{"formula": "La2TaNbO8", "sg": "C2, monoclinic", "case": "yttrium incorporated on the lanthanum sublattice (site 1 of 2), sublattice concentration 1/4", "xc": "r2SCAN", "lattice parameter along the a axis [Å]": 7.238, "b-axis lattice constant [Å]": 11.36, "unit-cell edge length c [Å]": 5.161, "average bond length at the dopant site (8 nearest neighbors) [Å]": 2.406, "ΔV_atom/V_atom [%]": -2.773}
{"formula": "ScInAl2O6", "sg": "R3, rhombohedral", "xc": "SevenNet-l3i5 (machine-learned potential)", "ΔH_f [eV per atom]": -2.73}
{"formula": "PtCuAl4", "sg": "I422, tetragonal", "xc": "PBEsol", "density of states within about 0.4 eV of the Fermi energy [states/eV per atom]": 0.366}
{"formula": "LiMgN", "sg": "Pnma", "case": "neutral Mg vacancy, 24-atom cell", "xc": "B3LYP", "theoretical HOMO-LUMO energy gap ΔE_HL [eV]": 0.000, "total spin magnetic moment of the cell [μB]": 2, "largest local magnetic moment (spin contribution) [μB]": 0.346}
{"formula": "InGaSe2", "sg": "Pm, monoclinic", "case": "two-dimensional (2D) nanosheet, thickness 1 layer", "xc": "LDA", "electron affinity (EA) [eV]": 4.42}
{"formula": "ZrCuSiP", "sg": "P4/nmm, tetragonal", "xc": "PET-OMat-S (machine-learned potential)", "atomic volume [Å^3/atom]": 15.3}
{"formula": "RbBr", "sg": "Pm-3m", "case": "(110) surface, 11.2 Å film", "xc": "PBE+D3(BJ)", "electron affinity (EA) [eV]": 1.35}
{"formula": "ThAs", "sg": "Fm-3m", "xc": "rev-vdW-DF2", "density of states within about 0.4 eV of the Fermi energy [states/eV per atom]": 0.585}
{"formula": "blue gold (AuIn2)", "case": "silver incorporated on the gold sublattice, Ag doping level: 12.5%", "xc": "PBE", "density of states within about 0.4 eV of the Fermi energy [states/eV per atom]": 0.352}
{"formula": "GeSi5N8", "sg": "Pm", "case": "neutral N vacancy (site 5 of 8), 28-atom cell, from the pure elements", "xc": "PBEsol", "remark": "doubtful: it includes the strain energy of another functional's geometry", "E_form [eV]": 5.84}
{"formula": "InS", "sg": "R3m", "case": "sheet, 4 layers", "xc": "PBE+D3(BJ)", "cleavage energy [J/m2]": 0.31}
{"formula": "AgCuS", "sg": "Cmcm", "case": "(010) surface, 3.4 Å film", "xc": "PBE+D3(BJ)", "electron affinity (EA) [eV]": 3.92}
{"formula": "Mo3CrN4(10-10)", "sg": "P-3m1, trigonal", "case": "film 9.8 angstroms in thickness", "xc": "LDA", "remark": "doubtful: it includes the strain energy of another functional's geometry", "surface energy [J/m2]": 2.52}
{"formula": "GeSiO4(010)", "sg": "Cmmm, orthorhombic", "case": "film 12.3 angstroms in thickness", "xc": "PBE", "remark": "doubtful: it includes the strain energy of another functional's geometry", "surface energy [J/m2]": 0.87}
{"formula": "monoclinic strontium chromate(VI)", "case": "yttrium incorporated on the strontium sublattice, sublattice concentration 1/4", "xc": "PBEsol", "total spin magnetic moment of the cell [μB]": 1, "largest local magnetic moment (spin contribution) [μB]": 0.362}
{"formula": "L12 Fe3Pt", "sg": "Pm-3m", "case": "(111) surface, 4.3 Å film", "xc": "PBE", "density of states within about 0.2 eV of the Fermi energy [states/eV per atom]": 1.174, "electron spin polarization in an energy window around E_F [%]": -63.65, "largest local magnetic moment (spin contribution) [μB]": 2.994}
{"formula": "Cs2TiGe3O9", "sg": "P63/m, hexagonal", "case": "neutral vacancy on the germanium sublattice, cell size N_atoms = 30", "xc": "HSE06", "remark": "doubtful", "theoretical largest E_g near the Fermi energy [eV]": 1.493}
{"formula": "InGa3Sb4", "sg": "Amm2, orthorhombic", "case": "tin incorporated on the antimony sublattice (next to 2 Ga and 2 In), Sn doping level: 6.25%", "xc": "PBE", "lattice parameter along the a axis [Å]": 4.439, "b-axis lattice constant [Å]": 8.941, "unit-cell edge length c [Å]": 12.68, "average bond length at the dopant site (4 nearest neighbors) [Å]": 2.707, "ΔV_atom/V_atom [%]": -0.007}
{"formula": "PtPdNi2Si2Ge2", "sg": "Pm, monoclinic", "xc": "r2SCAN", "theoretical band gap [eV]": 0.00}
{"formula": "tungsten sulfide selenide", "sg": "C2/m, monoclinic", "xc": "GFN1-xTB (tight binding)", "atomic volume [Å^3/atom]": 17.9}
{"formula": "Ga4AlP5(100)", "sg": "Imm2, orthorhombic", "case": "film 7.8 angstroms in thickness", "xc": "PBE", "surface energy [J/m2]": 0.78}
{"formula": "InGaN2", "sg": "I-42d", "case": "Pb substituting for Ga, 1 in 8", "xc": "r2SCAN", "theoretical largest E_g near the Fermi energy [eV]": 0.375, "theoretical HOMO-LUMO energy gap ΔE_HL [eV]": 0.000, "measured": "In0.5Ga0.5N (alloy, wurtzite, P63mc): band gap = 1.75 eV (film, 295 K, optical absorption)"}
{"formula": "wurtzite magnesium telluride", "xc": "LDA", "remark": "doubtful: it includes the strain energy of another functional's geometry", "ΔH_f [eV per atom]": -0.82, "measured": "formation enthalpy = -209.3 kJ/mol (wurtzite, 298 K)"}
{"formula": "CrFe2", "sg": "Fmmm, orthorhombic", "xc": "PBEsol", "remark": "not the ground state", "density of states within about 0.2 eV of the Fermi energy [states/eV per atom]": 1.037, "average electron speed at the Fermi level [10⁵ m/s]": 3.422, "electron spin polarization in an energy window around E_F [%]": 23.43, "largest local magnetic moment (spin contribution) [μB]": 1.959}